DFT results

Within SevenNet-0 (machine-learned potential), Co$_2$OTe (P2$_1$/m) (remark: doubtful) is found to have an atomic volume of 14 A^3/atom.
Within GW (G0W0 from PBE), boron nitride (P$\bar{6}$m2) (ε$_{biax}$ = -0.8% in the (0001) plane) is found to have a calculated VBM–CBM gap of 6.0 eV. In experiments on unstrained BN (P-6m2), the optical gap is 6.04 eV (deep-UV cryogenic micro-photoluminescence of the exciton).
Bi3AlO6 (Cm) was studied in MACE-MPA-0 (machine-learned potential) (remark: without LO-TO splitting), where its highest-frequency Γ mode without LO–TO splitting equals 615 cm-1.
Pb$_6$C$_5$Ge (Pmm2) was studied in r2SCAN meta-GGA, where its atomic volume equals 21 A^3/atom.
Ga$_6$SbBi$_5$ (Cm) was studied in BLYP, where its atomic volume equals 36 A^3/atom.
Mo$_3$WSe$_8$ (Pmm2) was studied in PET-OMat-S (machine-learned potential) (remark: doubtful: it includes the strain energy of another functional's geometry), where its formation energy from the elements equals -0.6 eV per atom.
Within optB88-vdW, HfZr$_2$SiO$_8$ (Cmmm) is found to have a hole effective mass (harmonic mean over directions) of 2.207 m_0.
Within DFT (PBEsol), CoAl3 (Pm-3m) (remark: doubtful) is found to have an average Fermi velocity of 5.510 10⁵ m/s.
Within LAK, NbTiCN (P4/mmm) is found to have an atomic volume of 11 A^3/atom.
Within AM05+U, tetragonal DyFe2Si2 (I4/mmm) (remark: doubtful: the cells may be in different spin or electronic states, so their differences needn't come from the stated change) is found to have a near-Fermi-level density of states (DOS, window half-width ≈ 0.2 eV) of 1.457 states/eV per atom, a degree of spin polarisation around E$_F$ of -57.55 % and a maximum local spin moment of 4.699 μ_B.
Within DFT (PBEsol), a 2D slab of BiLiCl$_4$ is found to have an effective mass of electrons of 0.50 m_0.
stannite-type copper manganese tin sulfide was studied in RPBE, where its magnetization M equals 0.6 μB/atom. Experimentally, it has a saturation moment per atom of 0.5875 μB (in a saturating field, 1.4 K, vibrating-sample magnetometry).
Within DFT (PBE), K2Fe5Sn3 (I4/mmm) is found to have a magnetization M of 1.1 μB/atom.
Nb$_2$TaTiN$_4$ (P4/mmm) (at p = 1.5 GPa) was studied in DFT (PBE), where its atomic volume equals 11 A^3/atom.
Within r2SCAN+D3(BJ), barium silicide (P6/mmm) is found to have a near-Fermi-level density of states (DOS, window half-width ≈ 0.2 eV) of 0.559 states/eV per atom and an average Fermi velocity of 5.890 10⁵ m/s.
ZnTiO3 (Pm-3m) (at 8 GPa) was studied in DFT (PBEsol), where its lattice parameter along the a axis equals 3.751 Å, its D$_{calc}$ equals 5.075 g/cm³, its mean NN distance equals 2.031 Å and its average Zn-site bond length (12 nearest neighbors) equals 2.652 Å. Experimentally, ZnTiO3 (R-3) at ambient pressure has a density of 5.16 g/cm³.
Within DFT (PBEsol), Au$_2$Hf (I4/mmm) (at p = 4 GPa) is found to have an atomic volume of 17 A^3/atom.
A 2D slab of CuClBr was studied in HSE06 hybrid DFT (remark: doubtful: this k-mesh is coarse for a metal), where its workfunction equals 6.3 eV.
altaite (lead monotelluride) (uniaxial strain ε = -2% along [001]) was studied in GW (G0W0 from PBE), where its calculated VBM–CBM gap equals 1.1 eV. When unstrained PbTe (cubic, Fm-3m) is measured, the band gap is 0.31 eV (298 K).
Ti$_3$MoSi$_4$ (Pmmm) was studied in DFT (PBEsol), where its D$_{calc}$ equals 5.156 g/cm³, its mean NN distance equals 2.564 Å, its lattice parameter along the a axis equals 3.496 Å, its b equals 4.309 Å, its c-axis length equals 7.523 Å and its average Mo-site bond length (12 nearest neighbors) equals 2.735 Å.
B2 ZnNi (using the NiMn cell parameters) was studied in DFT (PBEsol), where its mean NN distance equals 2.486 Å and its average Zn-site bond length (8 nearest neighbors) equals 2.486 Å.
Within DFT (PBEsol), Zn$_3$SnTe$_4$ (P4/mmm) (at p = 4 GPa) is found to have a near-Fermi-level density of states (DOS, window half-width ≈ 0.2 eV) of 0.292 states/eV per atom.
Within DFT-LDA, Al$_3$As$_2$P (P3m1) is found to have an elastic stiffness c13 of 42.85 GPa, an elastic stiffness c33 of 155.5 GPa, an elastic stiffness c44 of 37.92 GPa, a ν$_{VRH}$ of 0.273, a Vickers hardness H$_V$ from an empirical formula of 6.507 GPa and a polycrystalline longitudinal sound velocity of 6.410 km s⁻¹.
Cd$_3$Mg$_2$O$_5$ (R3m) was studied in DFT (PBEsol), where its atomic volume equals 14 A^3/atom.